formula	symmetry	case	method	remark	result	experiment
PbZrO₂I₂	#99	-	SevenNet-0+D3(BJ) (machine-learned potential)	-	bulk modulus B 42 GPa	-
rhombohedral WS₂	-	under biaxial strain of -3.6% in the (0001) plane	PBE+D3(BJ)	-	directionally averaged hole effective mass (harmonic mean) 0.814 m_e; E_strained − E_unstrained 46.32 meV atom⁻¹; mean biaxial stress (tension positive) -12.45 GPa	WS2 (single layer, P63/mmc): hole mass 0.4 m_e (monolayer, film, 110 K, ARPES)
CuPt	#123	shear strain of +0.75% between the [100] and [001] directions	DFT (PBE)	-	DOS near EF (about ±0.2 eV) 0.916 states/eV per atom; E_strained − E_unstrained 0.206 meV atom⁻¹; σ_shear 0.640 GPa	-
RbInS₂	#122	keeping the KInS₂ lattice	DFT (PBEsol)	-	calculated minimum direct band gap 2.078 eV	-
InGaO₃	#155	-	TPSS	-	calculated minimum direct band gap 1.645 eV	InGaO3 (β-Ga2O3 type, C2/m): band gap 3.3 eV (approximate)
ordered Hf₀.₂₅Ti₀.₇₅O₂	#71	-	r2SCAN meta-GGA	-	formation energy per atom -3.41 eV atom⁻¹	-
SrAl₂HfO₆	#123	6 GPa	PET-OMAD-S (machine-learned potential)	-	lowest optical-branch frequency at the BZ center (negative for an imaginary mode) -216.7 cm⁻¹	-
RuNi5Cu	P-6m2	-	DFT (PBE)	-	total magnetic moment per atom 0.32 μB per atom	-
PbB₂GeO₆	#148	(0001)-plane biaxial strain: -1.5%, cell clamped out of plane	DFT (PBE)	doubtful	E_strained − E_unstrained 6.388 meV atom⁻¹	-
Sr₂GaMnO₅F	#47	shear strain of +4.5% between the [100] and [001] directions	r2SCAN meta-GGA	not the ground state	max. atomic spin moment ms 2.447 μ_B	-
L12 PdCu₃	#221	under biaxial strain of +2% in the (111) plane	DFT (PBEsol)	-	lowest optical-branch frequency at the BZ center (negative for an imaginary mode) 135.0 cm⁻¹	-
HfMo₂N₃	#164	-	SevenNet-l3i5 (machine-learned potential)	-	elastic constant C44 93.56 GPa	-
ordered In₀.₅Al₀.₅As₀.₅Sb₀.₂₅P₀.₂₅	#6	-	DFT (PBE)	-	lattice constant a 6.012 angstrom; b 4.251 angstrom; length of lattice vector c 8.510 angstrom; mass density 4.476 g/cm³; average nearest-neighbor distance 2.524 angstrom; β angle of the conventional unit cell 90.31 degrees	-
PbSi₅	#2	-	PET-OMat-S (machine-learned potential)	-	arithmetic mean of the Voigt and Reuss shear moduli 39.88 GPa; modulus of elasticity (Hill average) 100.1 GPa; Hill-averaged Poisson ratio 0.255; longitudinal wave velocity of the polycrystalline aggregate 5.410 km s⁻¹; polycrystalline transverse sound velocity 3.102 km s⁻¹; Debye characteristic temperature from elastic data 359.6 K	-
HfCl₄	#13	-	optB88-vdW	doubtful	directionally averaged hole effective mass (harmonic mean) 1.833 m_e	-
AlSc2N3	Immm	-	DFT (PBE)	-	mean atomic volume 10.6 Å3/atom	-
Pb₃Si₄Ge₇	#8	keeping the Sn₃Si₄Ge₇ lattice	revTPSS	-	DOS near EF (about ±0.4 eV) 0.111 states/eV per atom	-
AlSe	-	nanosheet, uniaxial strain of +1.5% parallel to the shortest primitive vector, no Poisson relaxation	HSE06@PBE	-	conduction band minimum below the vacuum level 3.25 eV	-
AlGaAsP	Pmm2	-2.4% biaxial strain in the (010) plane	DFT (PBE)	-	directionally averaged hole effective mass (harmonic mean) 0.224 m_e; E_strained − E_unstrained 13.05 meV atom⁻¹; mean biaxial stress (tension positive) -3.949 GPa	-
wurtzstannite Ag₂ZnSnS₄	-	-	DFT (PBEsol)	-	mean atomic volume 22.2 Å3/atom	-
Al₄N₃F₃	#5	under biaxial strain of -1% in the (001) plane	DFT (PBE)	-	lattice constant a 9.382 angstrom; b 4.590 angstrom; length of lattice vector c 5.261 angstrom; mass density 3.493 g/cm³; average nearest-neighbor distance 1.881 angstrom; shortest Al–X distance (X in the first shell) 1.845 angstrom	-
ordered Ga₀.₅Al₀.₅P	#115	+0.8% axial strain in the [100] direction	DFT (PBE)	-	lowest optical-branch frequency at the BZ center (negative for an imaginary mode) 123.0 cm⁻¹; mean high-frequency relative permittivity 9.363; zero-frequency electronic refractive index (directional average) 3.060	-
InLi₇O₄	#47	-	DFT (PBE)	-	DOS near EF (about ±0.4 eV) 0.230 states/eV per atom	-
ordered Rb₃Ga₀.₅Al₀.₅O₃	#8	(001)-plane biaxial strain: -3.6%, cell clamped out of plane	MACE-MPA-0 (machine-learned potential)	-	E_strained − E_unstrained 13.52 meV atom⁻¹; mean biaxial stress (tension positive) -3.162 GPa	-